First-principles data

spinel CdGa<sub>2</sub>O<sub>4</sub>, +2% uniaxial deformation along [110], cell otherwise fixed by HSE06@PBE (remark: doubtful: the k-points may have missed a band edge, or a crossing of bands) -> calculated band gap 2.85 eV; vs measured: unstrained CdGa2O4 (Fd-3m): band gap = 3.5 eV (powder, diffuse reflectance)
vanadium sulfide (VS<sub>2</sub>), two-dimensional (2D) nanosheet by PBE -> magnetic moment 0.32 μB per atom
cubic rubidium tin bromide (RbSnBr<sub>3</sub>) (Pm-3m), +1% (111) biaxial strain, out-of-plane dimension fixed by PBE -> mean distance to the nearest neighbour 3.202 Å, shortest distance from Rb to its first shell of neighbours 4.171 Å, longest distance from Rb to its first shell of neighbours 4.199 Å
monoclinic indium gallium yttrium nitride (In<sub>2</sub>GaYN<sub>4</sub>) (Pm) by GLLB-SC (remark: doubtful) -> hole mass (harmonic mean over directions) 0.452 m_e
tetragonal strontium titanium lead oxide (Sr<sub>2</sub>TiPbO<sub>6</sub>) (P4/mmm) by PET-OMAD-S (machine-learned potential) -> volume 13.4 Å³ per atom
3R-NbS<sub>2</sub> by SCAN -> density of states within about 0.2 eV of the Fermi level 0.829 states/eV per atom, mean Fermi velocity 2.536 10⁵ m/s
hexagonal NbWS<sub>2</sub>Te<sub>2</sub> (P-6m2), +3.6% [11-20]/[1-100] shear strain by PBE+D3(BJ) -> mean distance to the nearest neighbour 2.590 Å, shortest distance from S to its first shell of neighbours 2.471 Å, longest distance from S to its first shell of neighbours 2.498 Å
triclinic Co<sub>3</sub>As<sub>4</sub>O<sub>14</sub> (P-1) by r2SCAN -> largest spin moment on one atom 3.030 μB
trigonal Mg<sub>2</sub>GeO<sub>4</sub> (P-3m1) by PBEsol -> hole mass (harmonic mean over directions) 4.243 m_e
tetragonal GeScSbSe<sub>4</sub> (I-4m2) by PBEsol (remark: doubtful: the gap is so narrow that the bands may be crossed or inverted) -> calculated band gap 0.03 eV
orthorhombic ordered Cd<sub>0.5</sub>Hg<sub>0.5</sub>S (Pmm2), (100)-plane biaxial strain: -2% by PET-OMat-S (machine-learned potential) -> energy relative to the unstrained cell 5.432 meV/atom, mean in-plane stress, positive in tension -1.653 GPa
tetragonal tin indium oxide (Sn<sub>3</sub>In<sub>2</sub>O<sub>6</sub>) (I4/mmm) by r2SCAN -> volume 15.6 Å³ per atom